| Compound | Space group | System | Functional | Remark | top zone-centre optical mode [cm^-1] | measured |
|---|---|---|---|---|---|---|
| cubic GaN | - | at 1.5 GPa | GFN1-xTB (tight binding) | without LO-TO splitting | 419 | GaN (F-43m) at ambient pressure: highest zone-centre phonon = 552 cm⁻¹ |
| cubic InAs | #216 | +1% biaxial strain in the (001) plane | DFT (PBE) | without LO-TO splitting | 199 | unstrained InAs (F-43m): highest zone-centre phonon = 215 cm⁻¹ (polycrystal, far-infrared reflectivity) |
| tetragonal LiYO2 | - | - | MACE-MPA-0+D3(BJ) (machine-learned potential) | without LO-TO splitting | 473 | - |
| GaAl2As3 | I-4m2 | - | GFN1-xTB (tight binding) | without LO-TO splitting | 352 | - |
| rock-salt YN | - | +1.6% uniaxial strain along [110], other dimensions held | DFT (PBE) | without LO-TO splitting | 185 | - |
| sodium iron nitride NaFeN | #186 | +0.5% biaxial strain in the (10-10) plane | DFT (PBE) | without LO-TO splitting | 666 | - |
| calcium hafnium oxide CaHfO3 | #221 | on the lattice of SrHfO3 | CHGNet 0.3.0 (machine-learned potential) | without LO-TO splitting | 633 | - |
| CuAu-I-type MnPt | - | - | DFT (PBEsol) | not the ground state; without LO-TO splitting | 226 | - |
| Li-Zn compound Li3Zn | #225 | - | PW91 | without LO-TO splitting | 364 | - |
| β-LiAl | Fd-3m | +1.5% biaxial strain in the (001) plane, other dimensions held | SevenNet-l3i5 (machine-learned potential) | without LO-TO splitting | 360 | - |
| nickel molybdenum phosphide NiMoP2 | #194 | +2.4% uniaxial strain along [0001] | MACE-MPA-0 (machine-learned potential) | without LO-TO splitting | 284 | - |
| scandium aluminum oxide ScAlO3 | #155 | - | MACE-MPA-0+D3(BJ) (machine-learned potential) | without LO-TO splitting | 673 | - |
| hexagonal close-packed Al | - | - | r2SCAN meta-GGA | without LO-TO splitting | 341 | - |
| indium aluminum arsenide In2AlAs3 | #164 | - | DFT (PBEsol) | without LO-TO splitting | 228 | - |
| columbite-type SnO2 | - | -0.75% uniaxial strain along [100] | r2SCAN meta-GGA | without LO-TO splitting | 746 | unstrained SnO2 (rutile, P42/mnm): highest zone-centre phonon = 779.2 cm⁻¹ (powder, Raman) |
| CdZnS2 | P-4m2 | - | DFT (PBE) | without LO-TO splitting | 292 | - |